When TaNi2 (I4/mmm) is measured, the volume is 13.23 Å³/atom (diffraction). Within HSE06 hybrid DFT, cubic TaNi₂ [Fd-3m] is found to have a cell volume per atom of 12.6 Å3/atom. hexagonal Zr₄GeC₂S [P-6m2] was studied in r2SCAN+rVV10, where its cell volume per atom equals 16.0 Å3/atom. Mg2HgZnSeTe3 [Cm] was studied in r2SCAN meta-GGA, where its cell volume per atom equals 31.1 Å3/atom. Within r2SCAN+rVV10, Sc2CH2 [P-3m1] is found to have a cell volume per atom of 10.7 Å3/atom. monoclinic NaICl₂ [C2/c] (under biaxial strain of +2% in the (001) plane) was studied in PBE0, where its cell volume per atom equals 32.8 Å3/atom. Within DFT-LDA, tetragonal MgCdS₂ [I4₁/amd] is found to have a cell volume per atom of 18.3 Å3/atom. Experiment gives unstrained TiNiGa (P-62m) a volume of 14.08 Å³/atom (diffraction). Within r2SCAN meta-GGA, hexagonal TiNiGa [P-62m] (under biaxial strain of -1% in the (10-10) plane) is found to have a cell volume per atom of 13.5 Å3/atom. tetragonal PtAg₂Au [P4/mmm] was studied in EAM (force field), where its cell volume per atom equals 16.1 Å3/atom. In the lab, Mg2Si (Fm-3m) shows a volume of 21.22 Å³/atom (diffraction). Mg2Si [Fm-3m] was studied in BEEF-vdW, where its cell volume per atom equals 21.4 Å3/atom. Al5N3P2 [R3m] was studied in GGA-PBEsol, where its cell volume per atom equals 13.8 Å3/atom. Within HSE06 hybrid DFT, rhombohedral NiCu [R-3m] is found to have a cell volume per atom of 11.5 Å3/atom. tetragonal Mo₂RuRh₃Si₂ [I4mm] (uniaxial strain ε = -2.4% along [110]) was studied in MACE-MPA-0 (machine-learned potential), where its cell volume per atom equals 13.5 Å3/atom.